DFT results

compound, symmetry, case, method, remark, calculated energy band gap [eV], measured
trigonal Pb6SSe4Te, P3m1, "+2.4% biaxial strain in the (0001) plane, other dimensions held", LAK, -, 1.05, -
rhombohedral PtS2, R-3m, -, HSE06+D3, -, 2.04, "PtS2 (P-3m1): band gap 0.7 eV (powder, quoted from Hulliger)"
orthorhombic Cs2KRbMg2Cd2Sb4, Fmm2, "+2.4% uniaxial strain along [100], other dimensions held", M11, -, 4.74, -
tetragonal Fe4Pt5Ni, P4/mmm, -, r2SCAN, -, 0.00, -
orthorhombic Zn2AlNS2, Cmc2_1, -, mTASK, -, 4.20, -
4H(a)-TaSe2, -, +3% biaxial strain in the (0001) plane, r2SCAN+rVV10, -, 0.00, "unstrained TaSe2 (phase not stated): band gap 0 eV (a metal, no gap)"
scheelite-type SrZnF4, -, +1% biaxial strain in the (100) plane, LDA, -, 5.16, -
rhombohedral CuInSn6, R-3, -3.6% uniaxial strain along [1-100], r2SCAN+SOC, -, 0.00, -
monoclinic ordered CoGe0.4Si0.6, P2/m, -, LDA (VWN), -, 0.00, -
tetragonal Y5AgSe8, I-4, -, PBEsol, -, 1.40, -
Ge2SeTe, Pmn21, -, HSE06, -, 0.81, -
orthorhombic CoGaAl2, Cmcm, -1% biaxial strain in the (010) plane, PBEsol, -, 0.00, -
tetragonal Mg3MnN2O, P4/mmm, -, rVV10, -, 0.00, -
trigonal AlGeTe3, P-31m, -, HSE06+D3(BJ), -, 1.65, -
hexagonal NpF3, P6_3/m, -, HSEsol, -, 3.35, -
rhombohedral PbCd3S3Se, R3m, at 6 GPa, r2SCAN, -, 1.38, -
CsS3Br, R3m, -, HSE06, -, 2.60, -
Ti2NbSb, Ama2, -1.5% biaxial strain in the (001) plane, HSE06, -, 0.00, -
triclinic Li2AgTaSeS3, P1, -, HSE06, -, 0.68, -
γ-MgH2, Pbcn, -1.6% uniaxial strain along [010], HSE06, -, 4.65, -
CaPb3Ge2O8, C2, +0.5% uniaxial strain along [010], DD-r2SCANH, -, 4.82, -
orthorhombic Ni4AgCu, Amm2, -, HISS, -, 0.00, -
Cs2InBiI6, Fm-3m, -, GW (G0W0 from r2SCAN), -, 0.96, -
cubic AmO2, Fm-3m, -, HSE12, doubtful, 0.00, -
LaPd2, Fd-3m, on the lattice of YbPd2, HSE06, -, 0.00, -
LiLa2AgO2Se2, P-4m2, on the lattice of LiLa2AgO2S2, EV93, -, 2.50, -
trigonal ZrSn2O6, P-31m, -, mBJ, -, 4.88, -
rhombohedral LaZnPTe, R-3m, -, vdW-DF-C09, -, 0.00, -
orthorhombic NaSr2Pb2B3N6, Fmmm, -, HSE06, -, 1.43, -
Rb2NiF5, P4/mmm, spins ferromagnetic, HSE06, -, 2.69, -
Hf2Ti2Hg2AlGa, Pmm2, -, r2SCAN, -, 0.00, -
monoclinic Bi2Te3, C2, -, evGW0@r2SCAN, -, 0.88, Bi2Te3 (phase not stated): band gap 0.15 eV (approximate value)